PrSn3, (111) film, ~8 Å thick by DFT (LDA) -> net spin moment 0.6 μ_B/atom
beta′-MoO3, point defect Y_Mo (site 2 of 2), substitution level 1/8 by HLE17 (remark: doubtful) -> total spin moment per cell 3.011 μB
La2Pd3CuAl4 in #115, point defect Li_Cu, substitution level 1/4 by DFT-r2SCAN -> density of states within about 0.4 eV of the Fermi energy 0.657 states/eV per atom
TaW3S2Se6 in #25, point defect Te_Se (site 1 of 3), substitution level 1/12 by DFT-HSE06 (remark: doubtful: it includes the strain energy of another functional's geometry) -> energy of substitution 0.8 eV
Rb4Al3In3 in Imm2 by DFT-r2SCAN -> E_form -0.1 eV atom⁻¹
CaAu3Sn3(0 1 0) surface in #11, 4.7 Å thin film by r2SCAN+SOC (remark: doubtful) -> density of states within about 0.2 eV of the Fermi energy 0.290 states/eV per atom
LaIn3Bi2 in #15 by DFT-HSE06 (remark: doubtful: it includes the strain energy of another functional's geometry) -> E_form -0.4 eV atom⁻¹
kesterite-type Cu2ZnGeSe4 by PET-MAD-S 1.6 (machine-learned potential) -> mean atomic volume 22 A^3/atom; vs expt.: Cu2ZnGeSe4 (I-42m): volume = 21.73 Å³/atom (diffraction)
Ir2Rh3(0 1 0) surface in #11, 7.6 Å thin film by r2SCAN+SOC -> theoretical electronic band gap 0.0 eV
NaMnGe2O6 in #15, point defect N_O (4-fold site), 8.33% N doping by r2SCAN+rVV10 -> total spin moment per cell 7 μB, largest local spin magnetic moment μ_spin 3.456 μB
YZnNiGe2(1 0 0) surface in #119, 8.0 Å thin film by DFT-PBEsol -> vacuum work function 4.1 eV
PtAuCuIn in #119 by PET-OMat-S (machine-learned potential) (remark: without LO-TO splitting) -> highest-frequency Γ mode without LO–TO splitting 167 cm^-1